Calculations on the (101) surface of YbPtSi [Pnma] with RPBE yield a barrier to splitting adsorbed N2 in RPBE of 1.14 eV, a barrier to splitting gaseous N2 in RPBE of 0.91 eV, an energy of N2's fragments side by side in RPBE of -0.38 eV, a transition-state energy for splitting N2 in RPBE of 0.91 eV and an adsorption energy of whole N2 in RPBE of -0.23 eV.
Calculations on Pr2ScPt2 [R-3] with r2SCAN yield an energy of formation of -1.04 eV per atom.
With r²SCAN+rVV10, we obtain for tetragonal Ba2OTe [P4/nmm] a computed band gap of 2.10 eV. In the lab, Ba2OTe (P4/nmm) shows an optical gap of 3.0 eV (approximate value).
With r2SCAN, we obtain for tetragonal YTa5Ru4 [P4/mmm] (ISPIN = 1) an energy of formation of -0.38 eV per atom.
Calculations on tetragonal PbBrF [P4/nmm] with r2SCAN yield a volume of 22.5 Å³ per atom. In the lab, it shows a volume of 22.10 Å³/atom (diffraction).
Calculations on hexagonal MoFeP2 [P63/mmc] with r2SCAN yield a net moment of 0.00 μB per atom.
With r2SCAN, we obtain for the (112) face of tetragonal TiPdPt2 [P4/nmm] a work function of 4.98 eV.
With r²SCAN+rVV10, we obtain for trigonal Li2B3N3Te [P321] a net moment of 0.00 μB per atom.
With Quantum ESPRESSO (ultrasoft), we obtain for the Ru/Co3/Ag1 stack under +0.5% strain a work function of 4.64 eV.
Calculations on AcInGe [Imma] with r2SCAN yield a volume of 28.9 Å³ per atom.
With r²SCAN+rVV10, we obtain for monoclinic Tl2ZrS3 [P21/m] a density of 6.53 g/cm³, an energy above competing phases of -19 meV/atom and a cohesive energy of 4.50 eV/atom.
Calculations on tetragonal URh2Cd2 [I4/mmm] with r2SCAN yield a density of 11.89 g/cm³, a cohesive energy of 4.05 eV/atom and a states at Fermi level of 0.557 per eV per atom.
Calculations on monoclinic Mg2Cu2ZnGe [C2/m] with r2SCAN yield a computed band gap of 0.00 eV.
With VASP (PBEsol with hybrid band edges), we obtain for GaSb, doped with 10^19.75 cm⁻³ Be, grown at 550 °C with anion share 0.65 and 10^−0.5 bar of hydrogen, annealed at 550 °C (remark: in holes, at the solubility limit) a log10 of the doping limit per cm³ of 19.73.
With HSE06, we obtain for chalcopyrite AgAlTe2 a computed least direct gap of 2.12 eV. As measured, AgAlTe2 (I-42d) has a band gap of 2.27 eV.
Calculations on the ZrN (B1) phase at N richness 0.5 with PBE yield a mean surface energy of 1.48 J/m² and a mean surface stress of 2.99 N/m.